{"compound": "GaY2P", "space_group": "Cmcm", "method": "r2SCAN", "bulk elastic modulus [GPa]": 79}
{"compound": "V3Bi5O15", "space_group": "P1", "method": "r2SCAN+U", "bulk elastic modulus [GPa]": 59}
{"compound": "Cd2Mg6SeS7(310) slab", "space_group": "I4/mmm", "method": "r2SCAN", "surface energy γ [J m⁻²]": 0.60}
{"compound": "HfZnGa2", "space_group": "P4/mmm", "system": "(211) surface", "method": "r2SCAN", "surface energy γ [J m⁻²]": 1.43}
{"compound": "Mo3Zn2O8", "space_group": "P63mc", "observed": "band gap = 1.75 eV (polar hexagonal A2Mo3O8 (kamiokite type), single crystal, optical transmittance)", "method": "HSE06", "computed band gap [eV]": 2.93}
{"compound": "AlY2Te2Cl5", "space_group": "C2/m", "method": "r2SCAN with the gap of HSE06, with independent particles", "film extinction coefficient at 193 nm": 1.36, "film RI at 193 nm": 2.31}
{"compound": "Ga4Ni8HfMg3", "space_group": "Pm-3m", "method": "r2SCAN, Reuss's bound at 300 K", "r2SCAN Reuss-averaged bulk modulus at room temperature [GPa]": 135.3}
{"compound": "V2Hg3O6", "space_group": "C2/m", "method": "HSE06 with spin-orbit coupling where it matters, averaged at 300 K, over all directions", "average effective mass of holes with the HSE06 hybrid functional [m₀]": 0.84}
{"compound": "Mn2CoGeTe2", "space_group": "P63/mmc", "method": "r2SCAN", "remark": "the magnetic order is undecided", "magnetic moment per atom [μB per atom]": 1.38}
{"compound": "tetragonal YOCl", "system": "temperature: 300", "method": "HSE06", "κ_L along the highest-κ_L direction (BTE, HSE06, 300 K) [W/m·K]": 5.51, "Tr(κ_L)/3 of the isotope-pure crystal at room temperature from the phonon Boltzmann equation with HSE06 [W/m·K]": 4.11, "four-phonon scattering fraction for heat-carrying phonons at room temperature (BTE, HSE06) [%]": 13.5, "κ-weighted median phonon MFP (HSE06, BTE, 300 K) [nm]": 4.0, "lattice thermal conductivity κ_a at room temperature (Boltzmann transport, HSE06 hybrid functional) [W/m·K]": 5.51, "κ_lat along the b axis at room temperature from the phonon Boltzmann equation in HSE06 [W/m·K]": 5.51}
{"compound": "Ti2Cs3O2Br7", "space_group": "Cmcm", "method": "r2SCAN", "magnetic moment per atom [μB per atom]": 0.00}
{"compound": "MoInScO6", "space_group": "Pnc2", "method": "r2SCAN with the gap of HSE06, with independent particles", "film extinction coefficient at 248 nm": 1.61, "film RI at 248 nm": 2.52}